Simulation summary

PtCu (Pm-3m)
functional: DFT-HSE06
volume: 13.5 Å³/atom

Pb$_2$BiInS$_5$ (Cmc2$_1$)
functional: GAM
remark: doubtful: it relaxed to a cell whose proportions differ from the given one's by over 8%
volume: 29.2 Å³/atom

MgSc$_3$Pt$_2$ (P4/mmm)
functional: DFT-PBEsol
volume: 18.8 Å³/atom

ScMg$_2$Sb (P4/mmm)
functional: OFR2
volume: 21.2 Å³/atom

CdZn$_4$Se$_4$Te (Imm2), under 1.5 GPa pressure
functional: DFT-PBEsol
volume: 23.9 Å³/atom

RbKPdC$_2$ (P3m1)
functional: DFT-HSE06
volume: 25.7 Å³/atom

rhombohedral S
functional: r²SCAN+D3(BJ)
volume: 23.2 Å³/atom
observed: volume 24.10 Å³/atom (diffraction)

LiGaSe$_2$ (P3m1)
functional: DFT-PBEsol
volume: 22.9 Å³/atom
observed: LiGaSe2 (Pna21): volume 22.98 Å³/atom (diffraction)

Sc$_2$Br$_4$ICl (Cm)
functional: vdW-DF2
volume: 33.6 Å³/atom

CsZn4P2As (No. 123)
functional: MACE-MPA-0+D3(BJ) (machine-learned potential)
volume: 21.6 Å³/atom

Ba$_2$PI (P-3m1)
functional: vdW-DF-cx
volume: 38.6 Å³/atom

Mo$_2$SSe$_2$Te (Pm), +1% (001) biaxial strain
functional: DFT (LDA)
volume: 20.2 Å³/atom

Ga$_3$AlNAs$_3$ (Pm), +1% (001) biaxial strain
functional: optB86b-vdW
volume: 19.8 Å³/atom

Ta4GeSiN2 (P-6m2)
functional: DFT-r2SCAN
volume: 13.7 Å³/atom

SrZnCdF6 (P312), +1% biaxial strain in the (0001) plane
functional: AM05
volume: 15.6 Å³/atom

MnIn$_4$ (Im-3m)
functional: PET-OMat-S (machine-learned potential)
volume: 23.7 Å³/atom

4H(a)-TaSe$_2$
functional: rVV10
volume: 22.8 Å³/atom
observed: TaSe2 (P63/mmc): volume 21.58 Å³/atom (diffraction)

CdPtSn (F-43m)
functional: DFT-r2SCAN
volume: 21.7 Å³/atom

Hf$_2$N$_2$Se (P6$_3$/mmc)
functional: PET-OMat-S (machine-learned potential)
volume: 15.1 Å³/atom

CuPS$_3$ (P4$_2$/mnm)
functional: DFT-r2SCAN
volume: 21.1 Å³/atom

Sr$_2$YS$_3$ (P-3m1)
functional: DFT (LDA)
volume: 23.3 Å³/atom

MgTlO$_6$I (P312)
functional: DFT-HSE06
volume: 12.0 Å³/atom

CdSnAsBi (I2$_1$2$_1$2$_1$)
functional: r²SCAN+SOC
volume: 33.0 Å³/atom

MgZnTe$_2$ (P-4m2)
functional: TM
volume: 30.4 Å³/atom